Simulation summary

HSE06 hybrid DFT predicts that AcVAsO6 [P312] has a calculated band-gap energy of 3.07 eV.
r²SCAN+rVV10 gives AuInSnSe3 [Cmcm] a calculated band-gap energy of 0.39 eV.
HSE06 hybrid DFT predicts that C13H14N2O5S [P-1] has a calculated band-gap energy of 3.37 eV.
HSE06 hybrid DFT gives MgCrSF5 [P-1] a calculated band-gap energy of 2.04 eV.
HSE06 hybrid DFT gives RbNaMnBr4 [P2_1/m] a calculated band-gap energy of 4.62 eV.
HSE06 hybrid DFT predicts that Fr2SeF6 [P-3m1] has a calculated band-gap energy of 5.51 eV.
r²SCAN+rVV10 gives Tl2U2S5 [Cmce] a calculated band-gap energy of 0.68 eV.
HSE06 hybrid DFT predicts that ruthenium monosilicide [P2_1/c] has a calculated band-gap energy of 0.00 eV. Experiment gives RuSi (P213) a band gap of 0.26 eV (electrical transport).
r²SCAN+U gives monoclinic UMo5O16 a calculated band-gap energy of 1.17 eV.
r²SCAN+rVV10 predicts that Ba2BiI [R-3m] has a calculated band-gap energy of 1.06 eV.
HSE06 hybrid DFT gives Dy2MgGe2 [P4/mbm] (remark: 4f levels left out) a calculated band-gap energy of 0.00 eV.
HSE06 hybrid DFT gives columbite nickel niobate a calculated band-gap energy of 4.15 eV. As measured, it has a band gap of 2.2 eV (columbite-type orthorhombic).
HSE06 hybrid DFT gives tellane [P2_1/m] a calculated band-gap energy of 0.00 eV.
HSE06 hybrid DFT predicts that Bi2NiRuO8 [Cmmm] has a calculated band-gap energy of 0.87 eV.
HSE06 hybrid DFT predicts that NaCoPu2O8 [Cmmm] has a calculated band-gap energy of 0.05 eV.
HSE06 hybrid DFT gives Sr2TiMoO6 [C2/m] a calculated band-gap energy of 0.54 eV.
HSE06 hybrid DFT gives Ag3NSeO3 [R3c] a calculated band-gap energy of 1.86 eV.
HSE06 hybrid DFT predicts that Rb2V3MoF12 [R-3m] has a calculated band-gap energy of 0.00 eV.
HSE06 hybrid DFT predicts that (C6H10N2)(ClO4)2 [P-1] has a calculated band-gap energy of 5.72 eV.
HSE06 hybrid DFT gives vanadium disulfide [C2/m] a calculated band-gap energy of 0.00 eV.
HSE06 hybrid DFT predicts that C12H16Br4CuN2 [P-1] has a calculated band-gap energy of 2.27 eV.
HSE06 hybrid DFT gives La7CoBr12 [R-3] a calculated band-gap energy of 0.55 eV.
HSE06 hybrid DFT gives NiIr2Pt [Pmm2] a calculated band-gap energy of 0.00 eV.
HSE06 hybrid DFT gives SrMgAmRuO6 [Pc] a calculated band-gap energy of 1.58 eV.
HSE06 hybrid DFT gives Li2ZnSiTe4 [I-4] a calculated band-gap energy of 2.35 eV.
HSE06 hybrid DFT predicts that Bi2CdO2Se2 [P42/nmc] has a calculated band-gap energy of 1.75 eV.
HSE06 hybrid DFT gives Ge2VI6 [C2/m] a calculated band-gap energy of 2.56 eV.
r2SCAN meta-GGA gives LaMgPdSn2 [I-4m2] a calculated band-gap energy of 0.00 eV.
r²SCAN+U gives NiScAlO4 [Imma] a calculated band-gap energy of 3.65 eV.
HSE06 hybrid DFT predicts that ordered Mg0.5Hg0.5Te [C2/c] has a calculated band-gap energy of 1.92 eV.
HSE06 hybrid DFT predicts that Na2Cu2PoO6 [C2/m] has a calculated band-gap energy of 2.30 eV.
HSE06 hybrid DFT gives SrPbSn2Br8 [P2/m] a calculated band-gap energy of 2.88 eV.